DFT results

We ran r2SCAN+rVV10 on rhombohedral NbZr3Se8(0001) (R-3m) and found that its work function Φ is 5.33 eV.
We ran r2SCAN on tetragonal Rh2V3(105) (I4/mmm) and found that its work function Φ is 4.48 eV.
When the (02-27) surface of MgTi4Mn2 (R-3m) is calculated with r2SCAN, the work function Φ is 3.39 eV.
We ran PBEsol on antifluorite dirhodium phosphide(111) and found that its work function Φ is 4.78 eV.
When orthorhombic Mo3Fe2LiN6(010) (Cmcm) is calculated with PBEsol, the work function Φ is 3.89 eV.
When orthorhombic Ni4CoLa(131) (Cmmm) is calculated with r2SCAN, the work function Φ is 3.66 eV.
When the (311) surface of Na2MgPb (Cmcm) is calculated with r2SCAN, the work function Φ is 3.29 eV.
When tetragonal Ru2W5Ti3(105) (P4/mmm) is calculated with r2SCAN, the work function Φ is 4.69 eV.
We ran r2SCAN on trigonal B2S(11-20) (P-3m1) and found that its work function Φ is 4.81 eV.
When the (201) surface of BaNdV2O6 (P4/mmm) is calculated with r2SCAN, the work function Φ is 2.85 eV.
When a (101)-oriented surface of orthorhombic MnS2 (manganese disulphide) (Pnnm) is calculated with r2SCAN+rVV10, the work function Φ is 5.55 eV.
When monoclinic V2FeS4(20-1) (C2/m) is calculated with r2SCAN, the work function Φ is 5.06 eV.
When tetragonal MoWB(101) (P4/mbm) is calculated with r2SCAN, the work function Φ is 4.19 eV.
We ran r2SCAN on orthorhombic CuHfSi(101) (Pnma) and found that its work function Φ is 4.58 eV.
When the (120) surface of NiTe2 (Pnnm) (no spin) is calculated with r2SCAN+rVV10, the work function Φ is 4.81 eV. Measurements on NiTe2 (P-3m1) find a work function of 4.5 eV (single crystal, (0001) face, 300 K, low-energy cutoff in two-photon photoemission).
We ran r2SCAN on cubic Mn3Ge(211) (Pm-3n) and found that its work function Φ is 4.03 eV.
We ran PBEsol on the (104) surface of Ni5Pd2Cu (P4/mmm) and found that its work function Φ is 5.16 eV.
We ran r2SCAN on the (0001) surface of NaFe4N4 (P-3m1) and found that its work function Φ is 2.12 eV.
We ran r2SCAN on tetragonal VTi4N4(130) (I4/m) and found that its work function Φ is 2.95 eV.
When tetragonal Ga2InMnTi4(101) (P4/mmm) is calculated with r2SCAN, the work function Φ is 4.01 eV.
When hexagonal Pb3Zr8MgC6(11-22) (P63/mcm) is calculated with r2SCAN, the work function Φ is 3.32 eV.
When tetragonal CoCeB4(101) (P4/mmm) is calculated with r2SCAN, the work function Φ is 3.46 eV.
When the (110) surface of B20 MnSi (P213) is calculated with PBEsol, the work function Φ is 4.99 eV.
When a (0001)-oriented surface of trigonal CoSe2 (cobalt diselenide) (P-3m1) (spin-unpolarized) is calculated with r2SCAN+rVV10, the work function Φ is 5.81 eV.
When the (103) surface of Ta3Ni4Sn4 (I-42m) (no spin) is calculated with r2SCAN, the work function Φ is 4.45 eV.
We ran PBEsol on the (101) surface of Ni3Ga2As (Pnma) (no spin) and found that its work function Φ is 4.64 eV.
When the (170) surface of Ta3CoB3 (Cmcm) is calculated with r2SCAN, the work function Φ is 4.18 eV.
When orthorhombic RuCo4La(131) (Cmmm) is calculated with r2SCAN, the work function Φ is 3.64 eV.
We ran r2SCAN on tetragonal SnNbTi2(102) (P42/mmc) and found that its work function Φ is 4.04 eV.
When orthorhombic Zn3Pr(101) (Pnma) is calculated with r2SCAN, the work function Φ is 3.48 eV.
We ran r2SCAN on a (0001)-oriented surface of rhombohedral Nb2O3 (diniobium trioxide) (R-3c) and found that its work function Φ is 3.61 eV.
We ran r2SCAN on the (103) surface of LuTaRu4Sn2 (I41/amd) and found that its work function Φ is 3.99 eV.